Calculated properties

crystal; symmetry; system; experimental value; theory; remark; result
Si3Se4; Pbam; +1.6% uniaxial strain along [010]; -; DFT-r2SCAN; -; "energy difference ΔE with respect to the unstrained lattice 0.970 meV per atom; uniaxial stress σ (positive in tension) -0.768 GPa"
ZrRuFeSi; F4̄3m, #216; -; -; DFT-PBEsol; -; volume 13.6 Å³/atom
Zn₂AsN₃; Cmc2₁, #36; -; -; MS-PBEl; -; harmonic average of the effective mass of holes over crystal directions 0.939 m₀
Co₄Pt₅; I4/mmm, #139; -; -; DFT-r2SCAN; without LO-TO splitting; maximum zone-center phonon frequency (no LO-TO splitting) 222 cm^-1
CaMg₂AsP; P3m1, #156; superlattice period 1 + 1; -; DFT-HSE06; -; calculated band gap E_g 2.02 eV
Li₂PdH₆; Fm3̄m, #225; -; -; DFT-PBEsol; -; total (electronic + ionic) dielectric constant 10.7
K2NaLiTeSe; I212121; -; -; AK13; -; conduction-band effective mass 0.57 m₀
Na₄BaBi₂; R3̄m, #166; -; -; SG4; -; volume 32.5 Å³/atom
Mg4LaAg; P4/mmm; -; -; r2SCAN+rVV10; -; volume 23.2 Å³/atom
Zr₃CuAu₂Ga₃Sn₃; P1̄, #2; -1% biaxial strain parallel to (010); -; PET-MAD-S 1.6 (machine-learned potential); -; volume 18.5 Å³/atom
PbO2; I4/m; -4.5% uniaxial strain along [110]; unstrained PbO2 (β, P42/mnm): optical gap 1.7 eV; r2SCAN+rVV10; -; calculated band gap E_g 0.71 eV
NiCu2Zn; P4/mmm; -; -; DFT-PBEsol; -; K_0 169 GPa
InAl₃P₂Sb₂; R3m, #160; -; -; DFT-r2SCAN; -; volume 26.1 Å³/atom
NbVF₆; I4/mmm, #139; under uniaxial strain of +1% in the [110] direction; -; DFT (LDA); -; total magnetic moment per atom 0.00 μB/atom
MgZnSi₂Sb₄; I4̄, #82; -; -; N12; -; volume 28.2 Å³/atom
Au₂In₂TeSe₃; P1, #1; -; -; DFT-r2SCAN; doubtful; harmonic average of the effective mass of holes over crystal directions 0.526 m₀
Na₂HgS₂; I4/mmm, #139; -; -; DFT-PBEsol; -; volume 25.6 Å³/atom
LaAgO₃; Ama2, #40; -; -; DFT-PBEsol; -; total (electronic + ionic) dielectric constant 14.8
ScZrW₄; F4̄3m, #216; -1.5% biaxial strain parallel to (111); -; DFT-HSE06; without LO-TO splitting; maximum zone-center phonon frequency (no LO-TO splitting) 263 cm^-1
KBa₂SbO₅; Immm, #71; at the lattice parameters of KBa₂BiO₅; -; G0W0+BSE; -; "ground-state direct-exciton binding energy 0.736 eV; 589 nm refractive index with excitonic contributions included 1.904"
chalcopyrite CuGaSe2; I-42d; -; volume 21.76 Å³/atom (293 K, diffraction); DFT (LDA); -; volume 21.3 Å³/atom
TaIrRhZn; I-4m2; -0.75% uniaxial strain along [001]; -; DFT-r2SCAN; -; average lateral strain 0.309 %
double perovskite Sr₂AlTaO₆; -; under uniaxial strain of -1.2% in the [001] direction; -; DFT-HSE06; -; "mass density 6.797 g/cm3; average nearest-neighbor distance 2.078 angstrom; shortest center-to-vertex distance in the Al coordination polyhedron 1.881 angstrom; maximum first-shell bond length around aluminum 1.925 angstrom; average lateral strain 0.339 %"
Cu₃SbS₄; P4̄3m, #215; -; Cu3SbS4 (I-42m): highest zone-centre phonon 344 cm⁻¹ (film, Raman); DFT-PBEsol; without LO-TO splitting; maximum zone-center phonon frequency (no LO-TO splitting) 311 cm^-1
ZnGa₂Se₄; P4̄2m, #111; -; -; DFT (LDA); -; volume 22.8 Å³/atom
ordered Mg₀.₇₅Zn₀.₂₅O; Pm3̄m, #221; -; -; QSGW; -; calculated band gap E_g 6.22 eV
Re2CoGa; F-43m; -; -; OFR2; -; formation energy from the elements 0.08 eV per atom
Ba₂Y₂LiAg₃; I4mm, #107; -; -; DFT-r2SCAN; -; calculated band gap E_g 0.00 eV
CaMg₅P₄; P3̄m1, #164; -; -; DD-PBE0; -; calculated direct gap E_g,dir 2.763 eV
ZrPt3S4Se4; P3m1; -; -; rVV10; doubtful: the cell and its end members may not have kept one structure; mixing enthalpy with respect to P3m1 PtSSe and P3m1 ZrSSe 65.11 meV per atom
Sc₂LaBiO₆; Cc, #9; -; -; DFT-r2SCAN; doubtful; harmonic average of the effective mass of holes over crystal directions 4.530 m₀
brownmillerite Ba₂In₂O₅; -; biaxially strained by +2% in the (001) plane, cell otherwise fixed; Ba2In2O5 (Ima2): optical gap 2.94 eV (at an unstated temperature, by diffuse reflectance spectroscopy, on a polycrystal); r2SCAN+D3(BJ)-ATM; -; calculated band gap E_g 1.30 eV